At the BEEF-vdW level, LuNiCuZn (space group R3m) shows a mean density of states in a window of roughly ±0.2 eV centred on E_F of 0.544 states/eV per atom and an average v_F of 5.612 10⁵ m/s.
According to DFT-PBEsol, La3Y3Al2C2 (space group Fmmm) has a ΔH_f of -0.28 eV atom⁻¹.
At the DFT-PBEsol level, Ca2YS3 (space group P-3m1) (ε_[0001] = -3%, uniaxial) shows an atomic volume of 21.2 Å³ per atom.
At the DFT (LDA) level, Ta2Mo3 (space group I4/mmm) shows a mean density of states in a window of roughly ±0.2 eV centred on E_F of 0.545 states/eV per atom.
At the MACE-MPA-0 (machine-learned potential) level, PbB2SiO6 (space group R-3) shows a ΔH_f of -2.39 eV atom⁻¹.
According to DFT-PBEsol, Mg3Sc2Ru (space group P4/mmm) has a lowest zone-centre optic mode frequency (negative when imaginary) of 97.15 cm-1, a ρ_ph(300 K) in the ab plane of 10.08 μΩ cm, a ρ_c (phonon-limited, 300 K) of 8.910 μΩ cm, an electron-phonon coupling constant λ of 0.222 and a mean free path of electrons at 300 K of 15.96 nm.
At the GW (G0W0 from r²SCAN) level, tetradymite-type Bi2Te2Se (space group R-3m) (ε_[1-100] = -3%, uniaxial) shows a computed electronic band gap of 0.73 eV. In experiments on unstrained Bi2Te2Se (R-3m), the band gap is 0.3 eV.
According to DFT-PBEsol, MnP-type nickel germanide (biaxially strained by -2% in the (001) plane) (remark: doubtful) has a strain energy E_s of 7.234 meV/atom.
According to DFT-PBEsol, SrNi2Si (space group Pmmn) has a bulk elastic modulus of 77 GPa.
According to DFT-r2SCAN, BeCd3S4 (space group P-43m) has a crystallographic density D_x of 4.438 g/cc, a mean nearest-neighbour (NN) spacing of 2.300 Å, an a-axis lattice constant of 5.620 Å, an average distance from Cd to its 4 nearest neighbors of 2.540 Å and an average distance from Be to its 4 nearest neighbors of 2.155 Å.
At the WC level, InSn (space group P-1) shows a mean density of states in a window of roughly ±0.2 eV centred on E_F of 0.484 states/eV per atom, an average v_F of 12.64 10⁵ m/s, an unscreened plasma energy averaged over polarisation directions of 9.757 eV and an orientationally averaged ρλ figure of merit of 7.497 10⁻¹⁶ Ω m².
At the vdW-DF2 level, Cs2K2Na3LiTe4 (space group Fmm2) shows an atomic volume of 39.0 Å³ per atom.
According to vdW-DF2, Mg2SeTe (space group P4/mmm) has a ΔH_f of -1.03 eV atom⁻¹.
At the DFT-r2SCAN level, Ti2Ru (space group I4/mmm) shows a mean density of states in a window of roughly ±0.2 eV centred on E_F of 0.971 states/eV per atom, an average v_F of 3.149 10⁵ m/s, an unscreened plasma energy in the basal plane of 5.122 eV, an ω_p ∥ c of 3.013 eV, an orientationally averaged ρλ figure of merit of 9.262 10⁻¹⁶ Ω m² and a bulk resistivity × MFP, basal plane of 7.271 10⁻¹⁶ Ω m².
According to PET-MAD-S 1.6 (machine-learned potential), HfTiAl4 (space group F-43m) has a bulk elastic modulus of 110 GPa.
According to LDA+SOC, Ta2W (space group I4/mmm) has a mean density of states in a window of roughly ±0.2 eV centred on E_F of 0.914 states/eV per atom and an average v_F of 5.460 10⁵ m/s.
According to DFT (LDA), ZrCuSn (space group P6_3mc) has an atomic volume of 17.9 Å³ per atom.
At the DFT-PBEsol level, ZrCuGaSn (space group P-1) shows a mean density of states in a window of roughly ±0.4 eV centred on E_F of 0.361 states/eV per atom and a Γ-point frequency of the computational cell's topmost phonon branch of 246.5 cm-1.
According to DFT-PBEsol, ScInW2O8 (space group P-3m1) (at 8 GPa) has a lowest zone-centre optic mode frequency (negative when imaginary) of -88.84 cm-1, a direction-averaged optical dielectric constant of 4.252, a mean long-wavelength refractive index of 2.062 and a refractive index difference n_e − n_o of -0.139.
According to ωB97X, LiZnP (space group F-43m) has a computed smallest direct gap of 7.121 eV.
At the DFT-PBEsol level, τ-manganese aluminum (biaxially strained by -0.8% in the (110) plane) (remark: without LO-TO splitting) shows a top zone-centre optical mode of 350 cm-1.
At the SevenNet-l3i5 (machine-learned potential) level, rubidium oxide (Rb2O) (space group P-3m1) shows an atomic volume of 35.9 Å³ per atom. Experimentally, Rb2O (Fm-3m) has a volume of 25.52 Å³/atom (diffraction).
According to r²SCAN+D3(BJ), silver antimony sulfide (AgSbS2) (space group Pnma) has a hole effective mass (harmonic mean over directions) of 1.343 m_e.
According to r²SCAN+SOC, Ti3TaIn2 (space group P4/mmm) has an atomic volume of 18.5 Å³ per atom.
According to HISS+SOC, TiPd2Cu (space group I4/mmm) has an atomic volume of 14.0 Å³ per atom.
At the LAK level, Pd2NiSn (space group Fm-3m) (on the lattice of Pd2AgSn) shows a magnetic moment of 0.21 μ_B/atom.
At the PET-OMAD-S (machine-learned potential) level, BaCaLa2Au (space group P4/mmm) shows an atomic volume of 40.4 Å³ per atom.
According to DFT-r2SCAN, Ca2VAsO7 (space group Cm) (ε_[100] = +1%, uniaxial) has an a-axis lattice constant of 7.231 Å, a b of 9.256 Å, a unit-cell parameter c of 4.905 Å, a crystallographic density D_x of 3.288 g/cc, a mean nearest-neighbour (NN) spacing of 1.803 Å and a smallest first-neighbour distance of vanadium of 1.687 Å.
According to DFT-PBEsol, Sr2Ca2SbBiO (space group I4mm) has a computed electronic band gap of 0.70 eV.
According to MACE-MPA-0 (machine-learned potential), Cd2Sn2SSe3 (space group Pmm2) has a ΔH_f of -0.46 eV atom⁻¹.
At the SevenNet-l3i5 (machine-learned potential) level, KAgO (space group P4/nmm) shows an atomic volume of 18.1 Å³ per atom. In experiments on KAgO (I-4m2), the volume is 22.20 Å³/atom (diffraction).
At the DFT-HSE06 level, BaPBiO6 (space group P312) shows a lowest zone-centre optic mode frequency (negative when imaginary) of 91.54 cm-1.